Calculated properties

Sc2GaN3 (P-3m1), (0001) in-plane biaxial strain of +0.5% | PBEsol | lattice parameter a: 3.140 Å | unit-cell edge length c: 7.473 Å | mass per unit volume: 5.249 g/cm³ | average nearest-neighbor distance: 2.189 Å | shortest N nearest-neighbour distance: 2.163 Å | first-shell N bond distance (max.): 2.229 Å
Li2PdO2 (Immm), (100) plane strained biaxially by +3%, remaining dimensions unchanged | PBE | minimum optical phonon frequency ω_min at the Γ point (imaginary modes negative): 195.3 1/cm | one-third of the trace of the high-frequency dielectric tensor: 5.246
MgHgH3F (Amm2), at 8 GPa | PBEsol | first-shell H bond distance (max.): 2.032 Å | volumetric strain: -13.32 %
Ni4Cu3In7 (P3m1) | PBEsol (remark: doubtful) | lattice parameter a: 3.490 Å | unit-cell edge length c: 25.21 Å | mass per unit volume: 7.678 g/cm³ | average nearest-neighbor distance: 2.647 Å | shortest In nearest-neighbour distance: 2.566 Å | first-shell In bond distance (max.): 3.490 Å
Fe6Co5Pd (Pmmm) | SevenNet-l3i5 (machine-learned potential) | cell volume per atom: 11.8 Å³ per atom
CuAu-I-type GaAs0.5Sb0.5 | LDA | elastic stiffness constant C44: 44.42 GPa | Hill-averaged Poisson ratio: 0.264 | theoretical Vickers hardness (Hv, empirical model): 5.247 GPa | polycrystalline P-wave velocity: 4.401 km s⁻¹ | shear sound speed (polycrystalline): 2.491 km s⁻¹ | elastic Debye temperature θD: 282.4 K
Sn2SSe, sheet | PBE (remark: doubtful: the k-points may have missed a band edge, or a crossing of bands) | ionization potential (IP): 4.63 eV
ordered Mg0.25Zn0.75S (Pm-3m) | PBE | heat of formation: -0.72 eV atom⁻¹
AlAg (P4/nmm) | LDA | electronic DOS in a window of about ±0.2 eV centered on the Fermi energy: 0.254 states/eV per atom | mean Fermi velocity ⟨vF⟩: 9.674 10⁵ m/s
GaAlNSb (R3m) | LDA | cell volume per atom: 17.6 Å³ per atom
hcp Ru (P63/mmc), +1% biaxial strain in the (0001) plane | EAM (force field) | cell volume per atom: 13.9 Å³ per atom; vs expt.: unstrained Ru (P63/mmc): volume 13.55 Å³/atom (diffraction)
CaCH2O3Cl (C2/m) | BLYP (remark: doubtful) | effective mass of electrons: 3.53 m_e